DFT results

magnesium metasilicate (MgSiO<sub>3</sub>) (C2/m), (100) surface plane, d<sub>slab</sub> = 20.7 Å | PBEsol | nearest-neighbor distance averaged over all atoms 1.775 angstrom | height difference between the highest and lowest nuclei in the film 19.57 angstrom | shortest nearest-neighbor distance 1.622 angstrom
NiFe, (001) film, about 9 Å thick ({10-10} on the underlying hexagonal axes) | PBEsol | magnetic moment per atom 1.7 Bohr magnetons per atom
TiSnSe<sub>4</sub>, two-dimensional structure | r2SCAN | work function φ 5.8 eV
Ba2Ni5Ge4 (C2/m), (100) surface, 10.8 Å film | PBEsol | nearest-neighbor distance averaged over all atoms 2.481 angstrom | height difference between the highest and lowest nuclei in the film 9.135 angstrom | shortest nearest-neighbor distance 2.267 angstrom
SrPtGe<sub>3</sub> (I4mm) | PET-OMat-S (machine-learned potential) | cell volume per atom 21 Å³ per atom
Mo<sub>6</sub>C<sub>5</sub> (C2/m), (110) surface plane, d<sub>slab</sub> = 4.4 Å | r2SCAN | specific surface energy 2.3 J/m2
K<sub>3</sub>Cl<sub>2</sub>Br (Immm), (001) surface plane, d<sub>slab</sub> = 6.9 Å | PBE0@PBE | calculated lowest direct bandgap 5.872 eV
CuSn<sub>4</sub> (Ccce) | PBE | density of states within about 0.2 eV of the Fermi energy 0.462 states/eV per atom
Ni<sub>4</sub>GeSi<sub>3</sub> (Pmm2), As on the Si site (next to 6 Ni and 4 Si), with 8.33% arsenic | r2SCAN | density of states within about 0.4 eV of the Fermi energy 0.332 states/eV per atom
gamma-titanium aluminide (P4/mmm), (101) surface plane, d<sub>slab</sub> = 6.9 Å | LDA | density of states within about 0.2 eV of the Fermi energy 1.279 states/eV per atom
CaAg, film with its surfaces parallel to the (001) planes, ca. 14 Å thick, outermost silver exchanged for gold | PBEsol | work function φ 3.1 eV
SnSSe (Cm) | PBE+D3(BJ) | calculated band gap 0.7 eV [experimental value: SnSSe (alloy, P-3m1): band gap 1.59 eV (nanostructure, diffuse reflectance)]